## Sr₂Al₂SnSi (Imm2, #44)
DFT (r2SCAN) results
V/N: 27 Å3/atom

## Pd₃CuH₂ (P4̄m2, #115)
DFT (r2SCAN) results
D_calc: 10.06 g/cm^3
energy relative to competing phases: 0 meV per atom
E_coh: 3.59 eV/atom
electronic DOS g(E_F): 0.24 per eV per atom

## Cs2AgVS4 (Fddd)
hybrid DFT (HSE06) results
calculated energy gap: 2.4 eV

## CaTl₂Pb (P4/mmm, #123), wavelength: 532, thickness: 10
PBEsol, from the optical spectrum results
Drude plasma energy ħω_p: 7.35 eV

## antifluorite potassium hexachloroplatinate (Fm3̄m, #225)
G0W0 with spin-orbit coupling results
calculated energy gap: 4.0 eV

## D022 NbPd3 (I4/mmm)
DFT (r2SCAN) results
r2SCAN electron-phonon resistivity at room temperature in the lowest-resistivity direction: 11.21 μΩ-cm

## MoO3 (P4/nmm)
r2SCAN+D4 results
calculated energy gap: 0.1 eV
experiment: MoO3 (orthorhombic alpha-MoO3, Pnma): band gap 3.2 eV

## LaAuSb₂ (P4/nmm, #129)
r2SCAN+rVV10 results
formation energy from the elements: -0.9 eV/atom

## NaSbSe₂ (Fdd2, #43)
hybrid DFT (HSE06) results
net spin moment: 0.0 μ_B/atom

## InTaOF₄ (C2, #5)
r2SCAN+rVV10 results
calculated energy gap: 3.4 eV

## PdPtZn2 (P4/mmm)
DFT (PBEsol) results
net spin moment: 0.0 μ_B/atom

## CrB-type SrGe (Cmcm)
DFT (r2SCAN) results
r2SCAN electron-phonon resistivity at room temperature in the lowest-resistivity direction: 22.10 μΩ-cm
resistivity anisotropy ρ_max/ρ_min (r2SCAN): 4.7
electrical resistivity due to phonon scattering at 77 K, calculated with Ziman's formula and the r2SCAN functional: 6.45 μΩ-cm
temperature coefficient of the phonon-limited resistivity at room temperature in r2SCAN: 0.353 % per K
r2SCAN Drude scattering time τ at room temperature: 19.7 fs
Drude plasma frequency calculated with r2SCAN: 2.61 eV

## Tl2Sr2O3 (R-3m)
r2SCAN, of the electrons alone, at long wavelengths results
refractive index n: 2.330
birefringence: 0.189

## NaPdH₃ (Pm3̄m, #221)
DFT (r2SCAN) results
logarithmic average phonon frequency ω_log in r2SCAN: 92.5 meV
clean-limit London penetration depth (r2SCAN): 33 nm
clean-limit coherence length (r2SCAN): 5051 nm
r2SCAN-calculated λ × mean-squared phonon energy: 5104 meV²

## Lu₂NiIr (Fm3̄m, #225)
DFT (r2SCAN) results
net spin moment: 0.0 μ_B/atom

## Na₂ZnCoF₆ (C2/m, #12)
r2SCAN+U results
remark: the magnetic order is undecided
net spin moment: 0.3 μ_B/atom